Computed values

Compound & Symmetry & System & Functional & Remark & V/N [Å³/atom] & measured \\
\hline
intermetallic FeIr2Rh2 & Cm & - & r2SCAN & not the ground state & 13.7 & - \\
Ir4P4Te3S & R3 & +3% (0001) biaxial strain & PBEsol & - & 18.1 & - \\
magnesium vanadium oxide Mg2V2O7 & C2/m & -0.5% (100) biaxial strain & r2SCAN & - & 12.0 & unstrained Mg2V2O7 (P-1): volume = 12.13 Å³/atom (diffraction) \\
GeSi5 & P3m1 & at 1 gigapascals & HSE06 & - & 20.2 & - \\
As2Se3 & P-3m1 & +0.8% biaxial strain in the (0001) plane & r2SCAN+D3(BJ) & - & 23.5 & unstrained As2Se3 (P21/c): volume = 25.93 Å³/atom (diffraction) \\
RbLiCaSe2 & I-4m2 & - & r2SCAN & - & 30.9 & - \\
Li2GeSe3 & Imm2 & - & HSE06 & - & 23.6 & - \\
Ge2Si5C & Cmm2 & - & PET-OMat-S (machine-learned potential) & - & 18.3 & - \\
chalcopyrite MgGeP2 & - & - & HSE06 & - & 22.0 & - \\
Nb3HfCN3 & I4mm & - & PBEsol & - & 10.9 & - \\
intermetallic RhAl3 & Pm-3m & - & PET-OMat-S (machine-learned potential) & - & 14.5 & - \\
Mg4BeSe2Te3 & Imm2 & - & PBEsol & - & 28.0 & - \\